Simulation summary

According to HSE06 hybrid DFT, cubic zirconium vanadium oxide (Zr3VO) (space group Pm-3m) has a lowest optical phonon frequency at Γ (imaginary shown as negative) of 161.9 cm^-1. At the r2SCAN meta-GGA level, rhombohedral lithium silicide (Li2Si) (space group R-3m) shows a theoretical VBM–CBM gap of 0.00 eV. According to DFT (PBEsol), Ti3WNi2 (space group P4/mmm) has a volume of 14.0 Å³/atom. At the r2SCAN+rVV10 level, tetragonal hafnium silicate (space group I41/amd) (under uniaxial strain of +1.5% in the [001] direction, other dimensions fixed) shows a theoretical smallest valence-to-conduction band gap at the same k-point of 6.347 eV. According to HSE06 hybrid DFT, orthorhombic WCo intermetallic (space group Pmma) has an enthalpy of formation of 0.51 eV/atom. At the SevenNet-0 (machine-learned potential) level, rhombohedral EuNi3 intermetallic (space group R-3m) shows a second-order elastic constant C44 of 17.85 GPa, a Hill-averaged Poisson ratio of 0.326, a longitudinal sound velocity vl (polycrystalline) of 4.221 km s⁻¹, a S-wave velocity of the polycrystalline material of 2.145 km s⁻¹ and a Debye temperature (elastic) of 277.6 K. At the HSE06 hybrid DFT level, trigonal gadolinium oxysulfide (space group P-3m1) (fixed Er2O2S cell) shows a theoretical VBM–CBM gap of 3.93 eV. In experiments on unstrained Gd2O2S (P-3m1), the optical gap is 4.6 eV (roughly, at an unstated temperature). At the r2SCAN meta-GGA level, monoclinic BeInAlTe2Se2 (space group C2) shows a volume of 27.7 Å³/atom. At the r2SCAN meta-GGA level, Ta2Si (space group I4/mcm) (+2.4% biaxial strain in the (110) plane, other dimensions held) shows a mean density of states in a window of roughly ±0.2 eV centred on EF of 0.518 states/eV per atom, a strain energy of 29.22 meV per atom and a direction-averaged in-plane stress σip (positive for tension) of 11.40 GPa. According to DFT (PBEsol), trigonal BaSrAl2Ga2O8 (space group P-3) ((0001) biaxial strain, ε = +1%) has a volume of 14.1 Å³/atom. According to DFT (PBEsol), Ba2IrBiO6 (space group P-1) has an enthalpy of formation of -1.80 eV/atom. According to HISS+SOC, tetragonal sodium cadmium tin telluride (Na2CdSnTe4) (space group I-4) has a theoretical smallest valence-to-conduction band gap at the same k-point of 2.075 eV and a directional harmonic mean hole mass ⟨1/mh*⟩⁻¹ of 0.408 m0. At the r2SCAN+rVV10 level, Ag2GaAl2 (space group P2/m) (remark: doubtful: it includes the strain energy of another functional's geometry) shows an enthalpy of formation of 0.14 eV/atom. At the MACE-MPA-0+D3(BJ) (machine-learned potential) level, S (space group C2221) (remark: doubtful: it relaxed to a cell whose proportions differ from the given one's by over 8%) shows a volume of 26.3 Å³/atom. As measured, S (Fddd) has a volume of 26.15 Å³/atom (293 K, diffraction). At the MACE-MPA-0 (machine-learned potential) level, rhombohedral BaMg2Au intermetallic (space group R3m) shows a second-order elastic constant C44 of 11.70 GPa, a Hill-averaged Poisson ratio of 0.289, a longitudinal sound velocity vl (polycrystalline) of 2.968 km s⁻¹, a S-wave velocity of the polycrystalline material of 1.617 km s⁻¹ and a Debye temperature (elastic) of 171.3 K. According to MACE-MPA-0 (machine-learned potential), CoB (space group Pnma) (+3% shear strain between [001] and [010]) has a lowest optical phonon frequency at Γ (imaginary shown as negative) of 173.9 cm^-1. At the DFT (PBEsol) level, rhombohedral Al4SiGe3O14 (space group R-3m) shows a Debye temperature (elastic) of 594.0 K. According to HSE06 hybrid DFT, rhombohedral lanthanum gold oxide (LaAuO3) (space group R-3c) has a theoretical VBM–CBM gap of 0.00 eV. According to PET-OMAD-S (machine-learned potential), rhombohedral potassium zinc antimonide (K4ZnSb2) (space group R-3m) has an enthalpy of formation of -0.41 eV/atom. According to HSE06 hybrid DFT, cubic TaVMoIr intermetallic (space group F-43m) has a lowest optical phonon frequency at Γ (imaginary shown as negative) of 119.5 cm^-1. According to r2SCAN meta-GGA, tetragonal yttrium niobate (space group I41/a) (under uniaxial strain of +0.75% in the [001] direction) has a volume of 12.4 Å³/atom. As measured, unstrained YNbO4 (C2/c) has a volume of 12.22 Å³/atom (diffraction). According to DFT (PBEsol), tetragonal PdNi2Sn intermetallic (space group P4/mmm) (remark: without LO-TO splitting) has a top zone-centre optical mode of 250 cm^-1. According to r2SCAN-L, ScTiN (space group P-6m2) (remark: doubtful: the average over energy may be far from the value at the Fermi level itself, and can even change the other way) has a mean density of states in a window of roughly ±0.2 eV centred on EF of 0.469 states/eV per atom. At the HSE12 level, PdAl2 (space group Fm-3m) shows a mean density of states in a window of roughly ±0.2 eV centred on EF of 0.311 states/eV per atom and an average vF of 13.14 10⁵ m/s. At the DFT (PBEsol) level, tetragonal RhCuAl3 intermetallic (space group I4mm) (fixed AgCuAl3 cell) shows a mean NN distance of 2.640 Å and an average nearest-neighbor distance at the 12-coordinate Rh site of 2.670 Å. At the r2SCAN meta-GGA level, monoclinic K2Na2Cu4TeSe3 (space group Cm) shows a me* of 0.11 m0. According to r2SCAN meta-GGA, orthorhombic ScMnFe2Co2 intermetallic (space group Imm2) has a net spin moment of 1.93 Bohr magnetons per atom. According to evGW0@r2SCAN, orthorhombic antimony trifluoride (space group Ama2) (under 0.5 GPa pressure) has a theoretical VBM–CBM gap of 7.33 eV. Measurements on SbF3 (Ama2) at ambient pressure find an optical gap of 4.3 eV (UV-vis-NIR absorption edge). According to PET-OMat-S (machine-learned potential), rhombohedral ZnTlAsSe (space group R3m) has a volume of 28.1 Å³/atom. At the r2SCAN meta-GGA level, tetragonal MgGa2SiSb4 (space group I-42m) shows a volume of 29.6 Å³/atom. According to PET-OMat-S (machine-learned potential), trigonal magnesium cadmium mercury telluride (MgCdHg4Te6) (space group P3m1) has a volume of 36.5 Å³/atom. At the HSE06 hybrid DFT level, monoclinic Ca4Si2Se7S (space group Pm) ((100) biaxial strain, ε = +1.6%) shows a theoretical smallest valence-to-conduction band gap at the same k-point of 3.383 eV.